DFT results

LDA gives HgZn2Se3 (space group C2, no. 5) an E_f of -0.4 eV per atom.
MACE-MPA-0 (machine-learned potential) predicts that MgLaSn2 (space group P4/mmm, no. 123) (remark: without LO-TO splitting) has a top zone-centre optical mode of 180 1/cm.
PBEsol predicts that SrGdZn2Ga2 (space group P-3m1, no. 164) has an average DOS within approximately ±0.2 eV of the Fermi level of 0.398 states/eV per atom, a spin polarization near E_F of -3.34 %, a G_H of 39.88 GPa, a Hill-averaged Young's modulus of 96.51 GPa, a C11 of 141.5 GPa and a C12 of 22.66 GPa.
GFN1-xTB (tight binding) predicts that dhcp palladium (-0.8% uniaxial strain along [11-20]) has an E_strain of -0.244 meV per atom and a stress along the uniaxial loading direction (positive for tension) of -0.142 GPa.
HSE06 gives Zr4NiSi (space group I422, no. 97) a computed bandgap energy of 0.0 eV.
PBEsol gives K3ScCl6 (space group R-3, no. 148) (+2.4% uniaxial strain along [0001]) an E_strain of 0.900 meV per atom and a stress along the uniaxial loading direction (positive for tension) of 0.403 GPa.
SCAN+rVV10 gives In2Ga2Se3Te (space group Cm) an E_f of -0.5 eV per atom.
r2SCAN gives In4NSbPAs (space group Cm, no. 8) (+1.5% uniaxial strain along [010]) an average volume per atom of 25 Å^3/atom.
PBEsol+D3(BJ) predicts that Ag2HgGeSe2Te2 (space group Fmm2, no. 42) (+3% uniaxial strain along [100]) has a computed bandgap energy of 0.0 eV.
HSE06 gives CdHg2Zn2S5 (space group I-4m2, no. 119) (on the lattice of CdHg2Zn2Se5) a mean nearest-neighbor separation of 2.572 Å and a ⟨d⟩ from the S site to its 4 NNs of 2.591 Å.
r2SCAN+rVV10 gives MoNi3 (space group Pmmm, no. 47) an average volume per atom of 12 Å^3/atom. Experiment gives MoNi3 (Pmmn) a volume of 11.90 Å³/atom (diffraction).
r2SCAN predicts that Ge8SiC (space group Imm2, no. 44) (-1.2% biaxial strain in the (001) plane) (remark: without LO-TO splitting) has a top zone-centre optical mode of 516 1/cm.
r2SCAN+D3(BJ) gives vulcanite cupric telluride (+3% biaxial strain in the (001) plane) a maximum first-shell bond length around tellurium of 2.664 Å and a lattice strain perpendicular to the (001) planes of -3.245 %.
PBEsol gives La2MgZnN (space group P4/mmm) (at 4.5 GPa) an average DOS within approximately ±0.2 eV of the Fermi level of 0.681 states/eV per atom.
PET-OMat-S (machine-learned potential) gives Ta2Al3Co3 (space group C222, no. 21) an E_f of -0.2 eV per atom.
r2SCAN predicts that InAlBAs3 (space group Cm, no. 8) has a minimum optical phonon frequency ω_min at the Γ point (imaginary modes negative) of 71.74 1/cm, a lattice thermal conductivity at 300 K, averaged over x, y and z of 22.35 W/(m K) and a direction-averaged lattice contribution to the thermal conductivity at 300 K with every element isotopically pure of 22.45 W/(m K).
MACE-MPA-0 (machine-learned potential) gives ordered Sn0.5Ge0.2Si0.3 (space group Imm2, no. 44) (-2.4% biaxial strain in the (100) plane) an E_strain of 8.850 meV per atom and a direction-averaged in-plane stress σ_ip (positive for tension) of -2.162 GPa.
PBEsol gives MoCu2 (space group C2/c, no. 15) an average DOS within approximately ±0.2 eV of the Fermi level of 0.676 states/eV per atom, a G_H of 42.79 GPa, a Hill-averaged Young's modulus of 120.0 GPa, a Drude plasma energy ħω_p averaged over directions of 3.514 eV, an orientation-averaged ρλ product of 13.62 10⁻¹⁶ Ω m² and a ν_H of 0.402.
HSE06 predicts that MgZnCd5Te7 (space group Cm, no. 8) (remark: doubtful: it includes the strain energy of another functional's geometry) has an enthalpy of mixing ΔH_mix from the Imm2 end members Mg2Cd5Te7 and Zn2Cd5Te7 of 0.771 meV per atom.
HSE06 gives CaYCuSe3 (space group Cmcm, no. 63) a computed bandgap energy of 1.9 eV.
HSE12s predicts that Sr2CaInN (space group P4/mmm, no. 123) has a computed bandgap energy of 0.0 eV.
r2SCAN predicts that CdHg2Zn2Se5 (space group I-4m2, no. 119) (+2% biaxial strain in the (001) plane, other dimensions held) has a computed direct band gap of 0.376 eV.
LDA predicts that RuSn2 (space group I4/mcm) (+2% biaxial strain in the (110) plane) has an average volume per atom of 19 Å^3/atom. Measurements on unstrained RuSn2 (I4/mcm) find a volume of 19.37 Å³/atom (diffraction).
AM05 gives Al2GeS (space group I-42d, no. 122) (-0.5% biaxial strain in the (110) plane) a computed direct band gap of 1.450 eV.
PBEsol predicts that L12 TiPd3 (space group Pm-3m) (-1.5% uniaxial strain along [111]) has an average volume per atom of 14 Å^3/atom. In experiments on unstrained TiPd3 (Pm-3m), the volume is 13.94 Å³/atom (diffraction).
TASK predicts that ordered Sn0.5Ge0.5S2 (space group Pc, no. 7) has a computed bandgap energy of 3.1 eV.
HSE06 predicts that Li4CdN2 (space group R-3m, no. 166) has a computed direct band gap of 2.424 eV.
HSE06+D3(BJ) predicts that AsBi4P (space group Cm) has an average DOS within approximately ±0.4 eV of the Fermi level of 0.101 states/eV per atom.
HSE06+D3 predicts that PH2F3 (space group Cmcm, no. 63) (at 1.5 GPa) has an average volume per atom of 11 Å^3/atom.
r2SCAN+D3(BJ)-ATM gives Ca2CdWO6 (space group R3, no. 146) an E_f of -2.6 eV per atom.
WC predicts that WNi2 (space group Immm, no. 71) has a computed bandgap energy of 0.0 eV.
PBEsol gives cubic ZrO2 (space group Fm-3m) an average volume per atom of 11 Å^3/atom. In the lab, it shows a volume of 10.99 Å³/atom (diffraction).